Calculated properties

Compound, Symmetry, System, experimental value, Method, Remark, Result
ErCu4Cd, "F-43m, #216", -, -, r²SCAN, -, formation enthalpy -0.28 eV/atom
Bi3ScO6, "R-3, #148", -, -, r²SCAN's bands fitted to HSE06's (with spin-orbit coupling), -, input bandgap (HSE06+SOC) 3.14 eV
IrAs2, P-1, -, -, "r²SCAN+D4, from the Fermi surface", -, average Drude plasma frequency 2.48 eV
Sr4In2N, "I4_1/amd, #141", -, -, r²SCAN, -, bulk modulus K 37 GPa
Li2PbGeS4, "I-42m, #121", -, band gap 2.41 eV, HSE, -, calculated band-gap energy 3.06 eV
TiCoGe, "P-62m, #189", -, -, "r²SCAN+DMFT at 600 K with a fixed double counting, paramagnetic, with an assumed rate for phonons", with mostly assumed scattering, DMFT resistivity at 600 K 115 μΩ cm; paramagnetic DMFT Seebeck coefficient at 600 K 28 μV K⁻¹
Cd2ZnSe3, Imm2, (010) surface, -, r²SCAN, -, surface energy 0.37 J/m^2
CrB-type ScSi, Cmcm, -, -, r²SCAN, -, ρph(300 K) along the most conductive axis 8.71 μΩ cm
Ga2SnTe, "I-42d, #122", -, -, "HSE06 with spin-orbit coupling where it matters, averaged at 300 K, over all directions", -, average hole effective mass (HSE06) 0.35 m_0
double perovskite Ca2NiWO6, -, temperature: 300, -, HSE, without scattering by spins, "lattice thermal conductivity (LTC) along the highest-LTC direction, HSE06-BTE, 300 K 5.10 W/mK; HSE06-BTE average κ_lat at 300 K with no isotope scattering 4.72 W/mK; aa component of the lattice thermal conductivity tensor at 300 K (phonon Boltzmann equation, DFT-HSE06) 4.72 W/mK; lattice thermal conductivity κb at 300 K from HSE06 BTE calculations 4.31 W/mK; c-axis κl at T = 300 K obtained by solving the BTE at the HSE06 level 4.82 W/mK"
Cu2SiTe2Se, "Cc, #9", (010)-oriented surface, -, r²SCAN+rVV10, -, surface energy 0.47 J/m^2
Ca(OH)I, "P6_3mc, #186", (10-10)-oriented surface, -, r²SCAN+rVV10, -, surface energy 0.35 J/m^2
SrCa2CdO4, "Cmmm, #65", -, -, HSE, -, calculated Eg^dir 4.56 eV
ordered MgTe0.5Se0.5, "R3m, #160", (01-18)-oriented surface, -, r²SCAN, -, surface energy 0.42 J/m^2
Hg7In, Fm-3m, -, -, "r²SCAN, from the optical spectrum", -, Drude plasma frequency 5.07 eV
RbInO2, R-3m, -, -, r²SCAN, -, shear modulus G 51 GPa; Young's modulus 131 GPa